formula	symmetry	system	functional	result	experimental value
Ti2Co2SnSb	I-42d	-	GGA-PBE	density 7.26 g/cm3; energy above the lowest-energy combination of other phases 41 meV per atom; energy of cohesion 4.89 eV per atom; DOS(E_F) 1.53 per eV per atom	-
PaPS	I4/mmm	-	r²SCAN+rVV10	bulk modulus B_0 121 GPa	-
CsCuHfSe2S	Cmcm	-	r²SCAN	bulk modulus B_0 41 GPa	-
NiC3Bi	R-3m	-	r²SCAN+rVV10	density 6.57 g/cm3; energy above the lowest-energy combination of other phases 90 meV per atom; energy of cohesion 6.03 eV per atom; DOS(E_F) 0.34 per eV per atom	-
CaNi(CN)2	P6_3/mmc	-	r²SCAN+rVV10	magnetization M 0.00 μB per atom	-
Tl2O	P-3m1	-	vdW-DF-cx	density 10.36 g/cm3; energy above the lowest-energy combination of other phases -73 meV per atom	Tl2O (rhombohedral, R-3m): density = 10.36 g/cm³
BaNd2NiO5	Immm	-	r²SCAN+rVV10	ΔH_f -2.99 eV per atom	-
Li5S3	I4/mmm	-	r²SCAN	magnetization M 0.00 μB per atom	-
Tl2PdI5Cl	Pc	-	HSE06	calculated bandgap 0.77 eV	-
Tl3CrCl5	P4bm	-	r²SCAN+U+rVV10	atomic volume 28.2 Å³ per atom	-
Cu2ZnB2S5	P1	-	HSE06	calculated E_g (direct) 3.14 eV; density 4.07 g/cm3; energy above the lowest-energy combination of other phases 40 meV per atom	-
sodium sulfide (Na2S)	P2_1/m	-	HSE06	calculated E_g (direct) 3.09 eV	-
RaRu2O6	P-31m	kelvin: 600	PBEsol+DMFT on the frontier bands at 600 K, paramagnetic	paramagnetic gap from DMFT on the frontier bands 2.2 eV; persistent local magnetic moment along one axis in the paramagnetic state (frontier-band DMFT) 2.9 μB; instantaneous local magnetic moment along one axis from DMFT on the frontier bands 2.94 μB	-
Ca2La2Sb2O	I4/mmm	-	r²SCAN+rVV10	bulk modulus B_0 58 GPa	-
CsRbSe	P4/mmm	-	HSE06	calculated E_g (direct) 2.72 eV	-
CaLu2O2F4	P-3m1	-	r²SCAN+U, at the ground state's structure	estimated E_CBM − E_5d for Eu²⁺ 0.61 eV	-
LiBeP	F-43m	-	r²SCAN	magnetization M 0.00 μB per atom	-
Ba2InO2N	Cmc2_1	-	r²SCAN+rVV10	magnetization M 0.00 μB per atom	-
RbMgBi	P4/nmm	-	r²SCAN+rVV10	density 5.02 g/cm3; energy of cohesion 2.35 eV per atom	-
KCo3Se6	Cm	-	r²SCAN	atomic volume 24.4 Å³ per atom	-
half-Heusler ScAuSn	-	spin-paired calculation	GGA-PBE	atomic volume 23.0 Å³ per atom	ScAuSn (F-43m): volume = 22.04 Å³/atom (diffraction)
double perovskite cesium silver indium bromide	-	-	optB86b-vdW	density 4.83 g/cm3; energy above the lowest-energy combination of other phases 2 meV per atom	-
CoMnO3	R-3	start: r²SCAN	DFT (r²SCAN)	starting DFT (r2SCAN) gap for G0W0 0.60 eV	-
CePt2B	P6_222	-	GGA-PBE	density 12.99 g/cm3; energy above the lowest-energy combination of other phases 23 meV per atom; energy of cohesion 6.29 eV per atom; DOS(E_F) 1.43 per eV per atom	-
C2NS2Br3	P2_1/m	-	r²SCAN+D4	atomic volume 26.3 Å³ per atom	-
PdPt3Se4	Cmmm	-	r²SCAN+rVV10	atomic volume 21.4 Å³ per atom	-
MoOF2	Imma	-	r²SCAN+U	largest atomic magnetic moment 1.21 μB; spontaneous magnetization 0.36 T; min(E_non-FM) − E_FM 7 meV per magnetic atom	-
Y3Fe2Mo2O13	P1	-	r²SCAN+U	calculated bandgap 1.45 eV	-
Ac2NiCoO6	R-3	-	PBE+U	ΔH_f -2.44 eV per atom	-
PbBiO2F	Pnma	-	r²SCAN+rVV10	atomic volume 18.0 Å³ per atom	-
Re3N3F14	P1	-	r²SCAN	calculated bandgap 1.31 eV	-
MnBe2B2	I4/mmm	-	r²SCAN	density 4.00 g/cm3; energy of cohesion 4.80 eV per atom; DOS(E_F) 0.14 per eV per atom	-